Computed values

When Ag2ZnPbTe4 (I-4) is calculated with r2SCAN+SOC (remark: doubtful: it includes the strain energy of another functional's geometry), the E_f is -0.22 eV atom⁻¹. We ran HSE06 on BaSrCaFeSe6 (F-43m) and found that its DOS near E_F (about ±0.2 eV) is 0.458 states/eV per atom, its spin polarization near the Fermi level is 16.49 % and its maximum site-projected spin moment is 3.546 μ_B. When CsKCl2 (R-3m) (same cell size and shape as CsAgCl2) is calculated with r2SCAN, the calculated bandgap is 3.59 eV. We ran AM05 on Al2Se5 (I4/m) and found that its E_f is -0.54 eV atom⁻¹. We ran PET-MAD-S 1.6 (machine-learned potential) on RbTlHfF6 (P312) and found that its E_f is -3.41 eV atom⁻¹. We ran PBEsol on Ta2Pb (I4/mmm) (-3.6% biaxial strain in the (110) plane, other dimensions held) (remark: without LO-TO splitting) and found that its ω_max(Γ) is 187 cm^-1. In the lab, GaPO4 (trigonal, P3121) shows a density of 3.567 g/cm³. When CrVO4-type GaPO4 (Cmcm) is calculated with r2SCAN, the mass density is 4.425 g/cm³, the mean nearest-neighbour distance is 1.589 angstrom, the unit-cell edge length a is 5.188 angstrom, the unit-cell parameter b is 7.677 angstrom, the cell length c is 6.207 angstrom and the mean distance between the gallium site and the 6 closest atoms is 1.996 angstrom. We ran LDA on Ga3AsSb2 (P3m1) and found that its DOS near E_F (about ±0.2 eV) is 0.036 states/eV per atom. We ran PBEsol on CdSiBi2 (I-42d) (uniaxial strain ε = +1% along [100]) (remark: without LO-TO splitting) and found that its ω_max(Γ) is 294 cm^-1. We ran rSCAN on Mg4ZnS3Se2 (R3m) (ε_biax = +1% in the (0001) plane, all other strains zero) and found that its calculated smallest direct gap is 2.686 eV. When La2Zn2AsP (C2/m) is calculated with r2SCAN, the mean As–neighbor distance (3 nearest neighbors) is 2.430 angstrom and the mean P–neighbor distance (3 nearest neighbors) is 2.347 angstrom. We ran r2SCAN on LiRhS2 (P-3m1) and found that its conduction-band effective mass is 0.60 m_e. We ran LDA+SOC on Ti2Mg (I4/mmm) and found that its E_f is 0.03 eV atom⁻¹. Measurements on MgGa2Se4 (defect chalcopyrite-like, tetragonal, I-4) find a band gap of 2.96 eV (powder, 300 K, UV-Vis-NIR diffuse reflectance). We ran MS2 on MgGa2Se4 (P-42m) and found that its calculated smallest direct gap is 1.734 eV. We ran SevenNet-l3i5 (machine-learned potential) on PtS (P4_2/m) (ε_biax = +1.5% in the (001) plane, all other strains zero) and found that its strain-induced change in total energy is 6.900 meV/atom and its average of the two in-plane principal stresses (tension taken as positive) is 4.009 GPa. When laitakarite (Bi4Se3) (R-3m) (-4.5% uniaxial strain along [1-100]) is calculated with HSE06+D3(BJ), the calculated bandgap is 0.00 eV. Experimentally, unstrained CrFeCoGa (cubic quaternary Heusler, LiMgPdSn type, F-43m) has a saturation moment per atom of 0.5175 μB (8 K, magnetisation isotherm). We ran OFR2 on CrFeCoGa (F-43m) (same cell size and shape as CrFeCoSi) (remark: doubtful) and found that its net magnetization is 0.50 Bohr magnetons per atom. We ran PBEsol on BeAg2GeO4 (I-4) and found that its atomic volume is 11.7 Å3/atom. When Sn2PtSeS5 (Cm) is calculated with r2SCAN+rVV10, the atomic volume is 22.7 Å3/atom. When Ti4ZrC4 (I4/m) is calculated with GFN1-xTB (tight binding) (remark: without LO-TO splitting), the ω_max(Γ) is 575 cm^-1. When SrAgIn (C2/m) is calculated with PBEsol, the wavenumber of the lowest-lying optical phonon at the Brillouin zone centre (negative if imaginary) is 63.13 cm^-1, the λ_e-ph is 0.373 and the electron MFP at 300 K is 6.989 nm. When Na2TiCrS4 (P2/m) is calculated with r2SCAN, the net magnetization is 0.50 Bohr magnetons per atom. When Zn4S3Te (P3m1) is calculated with Stillinger-Weber (force field), the atomic volume is 22.2 Å3/atom. When α′-Ag3In (Pm-3m) (sheared by +3.38% between the [001] and [110] axes) is calculated with HSE06 (remark: without LO-TO splitting), the ω_max(Γ) is 148 cm^-1.